Q: What does HSE06 give for MgAl₂O₄ spinel?
A: The reflectance at 589 nm is 5.808 %, the refractive index at 589 nm is 1.635, the extinction coefficient at 589 nm is 0.000, the refractive index at 193 nm is 1.788 and the extinction coefficient at 193 nm is 0.000.
As measured, it has a refractive index of 1.717 (spinel, single crystal, at 589 nm).

Task: estimate the PET-OMat-S (machine-learned potential) result for HgZn₆Se₇ (space group R3m).
Answer: volume 24.6 Å³ per atom

Q: What does LDA give for PbZn₄Se₅ (space group I4/mmm)?
A: The computed band gap is 0.00 eV.

Task: estimate the PET-OMat-S (machine-learned potential) result for RhGa₂Al₆ (space group P6̄2m).
Answer: energy of formation -0.27 eV per atom

Q: What does optB88-vdW give for FeInF₆ (space group R3̄m) (remark: not the ground state; doubtful: it includes the strain energy of another functional's geometry)?
A: The energy of formation is -2.05 eV per atom.

Task: estimate the r2SCAN+D3(BJ) result for C₈H₇SbSe₂ (space group P2₁).
Answer: hole mass (harmonic mean over directions) 1.916 m_e

Q: What does r2SCAN give for CoAl₂Sn₂ (space group C2/m)?
A: The mean distance from the Sn site to its first shell of neighbours is 2.977 Å.

Task: estimate the PBEsol result for Ba2ScBiO6 (space group R-3).
Answer: energy of formation -2.56 eV per atom

Task: estimate the rev-vdW-DF2 result for Zr₂ReTe₆ (space group C2/m).
Answer: mean distance from the Re site to its 6 nearest neighbours 2.779 Å

Task: estimate the r2SCAN+rVV10 result for InZnI₃ (space group C2/m).
Answer: lattice constant a 13.01 Å, lattice constant b 10.45 Å, lattice constant c 5.614 Å, density 4.883 g/cm³, mean distance to the nearest neighbour 2.736 Å and β of the conventional cell 90.22 °

Q: What does PBEsol+D3(BJ) give for KAgO2 (space group Pmmm)?
A: The hole mass (harmonic mean over directions) is 1.666 m_e.

Task: estimate the r2SCAN result for Na3PSe4 (space group Pmn21) (remark: doubtful).
Answer: hole mass (harmonic mean over directions) 2.292 m_e

Q: What does r2SCAN give for Ru₆Al₅Ga₃ (space group Pm) (on the lattice of Co6Al5Ga3)?
A: The mean distance to the nearest neighbour is 2.373 Å and the mean distance from the Ru site to its first shell of neighbours is 2.572 Å.

Task: estimate the TM result for CdZr₃Se (space group Cmcm).
Answer: density of states within about 0.2 eV of the Fermi level 0.822 states/eV per atom

Q: What does TASK give for Zr₅Au₄Co (space group P4/mmm) (on the lattice of Zr5Rh4Co)?
A: The density of states within about 0.2 eV of the Fermi level is 0.902 states/eV per atom.

Task: estimate the HSE06 result for Sc₆WO₁₂ (space group R3̄) (-1.2% biaxial strain in the (0001) plane).
Answer: volume 11.2 Å³ per atom
As measured, unstrained Sc6WO12 (R-3) has a volume of 11.64 Å³/atom (diffraction).

Task: estimate the SevenNet-l3i5 (machine-learned potential) result for Mg₄ZnSe₅ (space group R3̄m).
Answer: lowest optical phonon at the zone centre (negative if imaginary) 28.48 cm⁻¹

Task: estimate the LDA result for UPd₂Si₂ (space group I4/mmm).
Answer: volume 16.1 Å³ per atom
Measurements on UPd2Si2 (I4/mmm) find a volume of 17.67 Å³/atom (diffraction).

Q: What does SevenNet-l3i5 (machine-learned potential) give for Cd₄N₃ (space group I4/mmm)?
A: The volume is 15.5 Å³ per atom.

Task: estimate the PBEsol result for FeRh3 (space group P63/mmc) (remark: not the ground state).
Answer: density of states within about 0.2 eV of the Fermi level 1.307 states/eV per atom, spin polarisation near the Fermi level 50.62 % and largest spin moment on one atom 2.796 μB

Q: What does HSE06 give for HfTiMo₂O₁₀ (space group P1̄) (+2.4% uniaxial strain along [001])?
A: The computed band gap is 3.74 eV.

Q: What does PBEsol give for Cr3NbV2N6 (space group P3m1) (remark: doubtful)?
A: The density is 6.811 g/cm³, the mean distance to the nearest neighbour is 2.041 Å, the lattice constant a is 2.958 Å, the lattice constant c is 13.98 Å and the mean distance from the V site to its 6 nearest neighbours is 2.058 Å.

Q: What does SevenNet-l3i5 (machine-learned potential) give for CaSnSeO6 (space group P312)?
A: The lowest optical phonon at the zone centre (negative if imaginary) is 122.0 cm⁻¹.

Task: estimate the r2SCAN result for Cs₂InF₅ (space group P4/mmm) (-0.75% biaxial strain in the (001) plane).
Answer: energy relative to the unstrained cell 0.683 meV/atom and mean in-plane stress, positive in tension -0.264 GPa

Task: estimate the r2SCAN result for rocksaline MgWN₂ (+2% biaxial strain in the (0001) plane, other dimensions held).
Answer: hole mass (harmonic mean over directions) 0.366 m_e, energy relative to the unstrained cell 18.14 meV/atom and mean in-plane stress, positive in tension 14.59 GPa

Task: estimate the RPA@r2SCAN result for CoSeCl (space group C2/m).
Answer: energy of formation -0.56 eV per atom

Q: What does PBEsol give for ZrMnSb (space group P4/nmm)?
A: The volume is 18.4 Å³ per atom.

Q: What does HSE06+D3(BJ) give for C6H2B2Cl2O4 (space group P-1)?
A: The computed band gap is 4.53 eV.

Q: What does MS1 give for InGa₂BP₄ (space group R3m)?
A: The computed band gap is 0.70 eV.

Task: estimate the SevenNet-l3i5+D3(BJ) (machine-learned potential) result for NaScTi₂O₆ (space group R3).
Answer: volume 11.0 Å³ per atom

Q: What does r2SCAN give for InGaMgO₄ (space group R3m) (+0.8% biaxial strain in the (0001) plane)?
A: The energy relative to the unstrained cell is 1.265 meV/atom and the mean in-plane stress, positive in tension is 2.321 GPa.

Task: estimate the WC result for BaPbNCl (space group Pmm2).
Answer: density of states within about 0.2 eV of the Fermi level 0.278 states/eV per atom and mean Fermi velocity 3.769 10⁵ m/s